DFT results

Calculations on Cu3Co4Ni5 in Pmm2 (at 5 GPa) with DFT (PBEsol) yield an electronic DOS in a window of about ±0.4 eV centered on the Fermi energy of 1.294 states/eV per atom, a spin polarisation in the vicinity of the Fermi level of -62.31 % and a largest local spin magnetic moment μ_spin of 1.663 Bohr magnetons. Calculations on Mg4STe3 in P3m1 with WC (remark: doubtful: it includes the strain energy of another functional's geometry) yield a ΔEf of -0.9 eV atom⁻¹. With LAK, we obtain for quaternary Heusler MnFeCoGa in F-43m, #216 (biaxially strained by +1.5% in the (001) plane) a magnetic moment per atom of 1.8 Bohr magnetons per atom. Experiment gives unstrained MnFeCoGa (F-43m) a saturation moment per atom of 0.8025 μB (5 K, SQUID magnetometry). Calculations on ordered Sr₂.₅Ca₀.₅Cd₂ in P4/mmm, #123 (biaxially strained by -1% in the (001) plane) with SevenNet-0 (machine-learned potential) yield an average volume per atom of 37 Å³/atom. With r²SCAN+D3(BJ), we obtain for S₂As₂O₉ in P2₁/c, #14 (pressure: 0.5 GPa) (remark: without LO-TO splitting) a highest phonon wavenumber at q = 0 (without LO–TO splitting) of 1311 cm⁻¹. Calculations on CsSbTe₂ in R3m, #160 (shear strain of +1.2% between the [0001] and [11-20] directions) with HSE06 hybrid DFT yield a theoretical electronic band gap of 1.1 eV. With DFT (PBEsol), we obtain for Sn4GaS8 in F-43m a lowest ω_opt(Γ) (< 0 if imaginary) of 44.70 cm⁻¹. With r2SCAN meta-GGA, we obtain for dimanganese nitride (Mn₂N) in P4₂/mnm, #136 an electronic DOS in a window of about ±0.2 eV centered on the Fermi energy of 0.579 states/eV per atom, a spin polarisation in the vicinity of the Fermi level of 21.26 % and a largest local spin magnetic moment μ_spin of 2.985 Bohr magnetons. Experimentally, Mn2N (orthorhombic, Pbcn) has an ordered moment of 1.6 μB (for Mn, 120 K). With r2SCAN meta-GGA, we obtain for Zr₁₂AlSi₅C₆ in P-62m, #189 (constrained to the Nb₁₂AlSi₅C₆ lattice) a mean nearest-neighbor separation of 2.327 Å and a Zr-site bond length averaged over the 3 nearest neighbours of 2.227 Å. With DFT (PBEsol), we obtain for GeTi3O8 in P2/m a mh* (harmonic average over directions) of 1.966 m_0. With N12, we obtain for Co₂RuNi₂Al₅ intermetallic in P4mm, #99 (-4.5% strain along [001], no Poisson relaxation) a magnetic moment per atom of 0.0 Bohr magnetons per atom. Calculations on yttrium nickel telluride (Y₅NiTe₄) in I4/m, #87 with r2SCAN meta-GGA yield a lowest ω_opt(Γ) (< 0 if imaginary) of -52.27 cm⁻¹. Calculations on NiTiO3 in R32 (R32 order with 12% unlike pairs) with SevenNet-0 (machine-learned potential) yield a relative energy vs. the R32 ordering with 88% heteroatomic pairs of 96.93 meV atom⁻¹. Calculations on C4H8N2O2Se in P-1 (at 1.5 GPa) with DFT-LDA yield a mh* (harmonic average over directions) of 2.937 m_0. Calculations on Pd₃Sn intermetallic in Fm-3m, #225 (constrained to the Ni₃Sn lattice) with HSE06 hybrid DFT yield a theoretical electronic band gap of 0.0 eV. With DFT (PBEsol), we obtain for Li2YAsO4 in P2/m a strong-absorption edge at α = 10 × 10⁴ cm⁻¹ of 3.632 eV, a power reflection coefficient at 589 nm of 20.43 %, a 589 nm refractive index of 2.649, a k (589 nm) of 0.003, a 193 nm refractive index of 2.041 and a k (193 nm) of 1.696. With GFN1-xTB (tight binding), we obtain for Pt8SeS7 in P1 (+1.6% uniaxial strain along [010]) an average volume per atom of 18 Å³/atom. With r2SCAN meta-GGA, we obtain for CSi5 in P2/c a ΔEf of 0.1 eV atom⁻¹. With mBEEF, we obtain for USAs in P4/nmm, #129 an average volume per atom of 21 Å³/atom. As measured, it has a volume of 20.41 Å³/atom (diffraction). With DFT (PBEsol), we obtain for TaOF2 in P4/mmm an average volume per atom of 16 Å³/atom. With HSE12s, we obtain for tantalum manganese selenide (TaMnSe₅) in P2₁/m, #11 (remark: not the ground state) a theoretical electronic band gap of 0.0 eV. Calculations on Co2ZrSi2 in I4/mmm (-3% uniaxial strain along [100]) with PET-OMat-S (machine-learned potential) yield an average volume per atom of 13 Å³/atom. With revM06, we obtain for C6H10Se6 in C2 (at 6 GPa) a theoretical electronic band gap of 3.2 eV. Calculations on zirconium ruthenium nitride (ZrRu₂N) in P4/nmm, #129 (constrained to the ZrNb₂N lattice) with DFT-LDA yield a magnetic moment per atom of 0.1 Bohr magnetons per atom.